DFT results

At the r2SCAN+rVV10 level, YBi2SbTe6 [P21/m] shows a magnetization M of 0.00 μB per atom.
According to DFT (r2SCAN), CaTa2Ni4 [P4/mmm] (remark: the magnetic order is undecided) has a magnetization M of 0.01 μB per atom.
According to r2SCAN+rVV10, LaHfTaO6 [P21/c] has a magnetization M of 0.00 μB per atom.
According to DFT (r2SCAN), orthorhombic NiAl3SiN5 [No. 53] has a magnetization M of 0.00 μB per atom.
According to r2SCAN+U, Fe21Al9O40 [C2] has a magnetization M of 0.07 μB per atom.
According to DFT (r2SCAN), tetragonal Ni5SiB2 [No. 140] has a magnetization M of 0.00 μB per atom.
According to DFT (r2SCAN), LaMg2GaO5 [P1] has a magnetization M of 0.00 μB per atom.
At the r2SCAN+rVV10 level, monoclinic Y2Co2Se5 (yttrium cobalt selenide) [No. 12] shows a magnetization M of 0.00 μB per atom.
At the DFT (r2SCAN) level, triclinic BaAg4O3 (barium silver oxide) [No. 1] shows a magnetization M of 0.00 μB per atom.
At the hybrid DFT (HSE06) level, monoclinic La2TiVO6 (lanthanum titanium vanadium oxide) [No. 12] shows a magnetization M of 0.00 μB per atom.
According to hybrid DFT (HSE06), RbThTiS4 [P4/nmm] has a magnetization M of 0.00 μB per atom.
At the r2SCAN+U level, tetragonal Cr5Nb2W2O18 (chromium niobium tungsten oxide) [No. 113] (remark: the magnetic order is undecided) shows a magnetization M of 0.37 μB per atom.
According to r2SCAN+rVV10, TiRu2O7 [P42/mmc] has a magnetization M of 0.00 μB per atom.
According to DFT (r2SCAN), Na6Ag6ClF23 [Cm] has a magnetization M of 0.00 μB per atom.
According to DFT (r2SCAN), orthorhombic Ruddlesden–Popper La4Ni3O10 [No. 64] (remark: the magnetic order is undecided) has a magnetization M of 0.24 μB per atom.
According to DFT (r2SCAN), orthorhombic Zr2VSi (zirconium vanadium silicide) [No. 57] (remark: the magnetic order is undecided) has a magnetization M of 0.00 μB per atom.
According to r2SCAN+rVV10, orthorhombic CuC5 (copper carbide) [No. 63] has a magnetization M of 0.00 μB per atom.
According to DFT (r2SCAN), cubic intermetallic CoPdCu6 [No. 225] has a magnetization M of 0.00 μB per atom.
According to r2SCAN+rVV10, triclinic MgZn2Be2Te5 (magnesium zinc beryllium telluride) [No. 1] has a magnetization M of 0.00 μB per atom.
According to DFT (r2SCAN), orthorhombic Ba2RuO6 (barium ruthenium oxide) [No. 38] (remark: the magnetic order is undecided) has a magnetization M of 0.22 μB per atom.
At the hybrid DFT (HSE06) level, tetragonal CuFeO2 (copper iron oxide) [No. 88] shows a magnetization M of 0.00 μB per atom. Experimentally, CuFeO2 (delafossite, rhombohedral, R-3m) has a saturation moment per atom of 1.25 μB (powder, in a saturating field, 8 K, pulsed-field magnetization).
At the DFT (r2SCAN) level, tetragonal Zr2SnSb3 (zirconium tin antimonide) [No. 115] shows a magnetization M of 0.00 μB per atom.
According to DFT (r2SCAN), triclinic CrSi3 (chromium silicide) [No. 2] has a magnetization M of 0.00 μB per atom.
At the DFT (r2SCAN) level, tetragonal intermetallic Co3Ni4 [No. 139] shows a magnetization M of 1.21 μB per atom.
At the r2SCAN+rVV10 level, rhombohedral ZnInAsTe [No. 160] shows a magnetization M of 0.00 μB per atom.
According to r2SCAN+rVV10, HgZn4Se5 [I-4] has a magnetization M of 0.00 μB per atom.
At the r2SCAN+rVV10 level, orthorhombic Ta3Se4 (tantalum selenide) [No. 58] shows a magnetization M of 0.00 μB per atom.
At the r2SCAN+rVV10 level, orthorhombic GaNbMoO7 (gallium niobium molybdenum oxide) [No. 33] shows a magnetization M of 0.00 μB per atom.
At the DFT (r2SCAN) level, orthorhombic ScNi2Al2Si (scandium nickel aluminum silicide) [No. 63] shows a magnetization M of 0.00 μB per atom.
According to r2SCAN+rVV10, InSb [P42/mnm] has a magnetization M of 0.00 μB per atom.
At the DFT (r2SCAN) level, monoclinic Hf3PtC2 (hafnium platinum carbide) [No. 11] shows a magnetization M of 0.00 μB per atom.
According to hybrid DFT (HSE06), tetragonal LiZn2InTe4 (lithium zinc indium telluride) [No. 121] has a magnetization M of 0.00 μB per atom.